First-principles data

brannerite-type V2ZnO6 (space group #12) was studied in r2SCAN, where its calculated smallest direct gap equals 2.509 eV. Experimentally, it has a smallest direct gap of 2.6 eV (powder, diffuse reflectance).
C6H21BN3P (space group #9) was studied in HISS, where its calculated smallest direct gap equals 6.876 eV.
Within LAK, PbInScCl6 (space group #149) (under uniaxial strain of +1.5% in the [0001] direction) is found to have a calculated smallest direct gap of 3.669 eV.
Within r2SCAN, Sc2MgSiS6 (space group #148) is found to have a calculated smallest direct gap of 1.762 eV.
AlGaIn2P4 (space group #160) ((0001) in-plane biaxial strain of -0.8%) was studied in PBE0, where its calculated smallest direct gap equals 2.439 eV.
SbAs3S4Te2 (space group #8) was studied in optB88-vdW, where its calculated smallest direct gap equals 0.581 eV.
Within LDA (VWN), HfMgN2 (space group #141) is found to have a calculated smallest direct gap of 0.615 eV.
W4SeTe7 (space group #156) was studied in HSE06, where its calculated smallest direct gap equals 0.892 eV.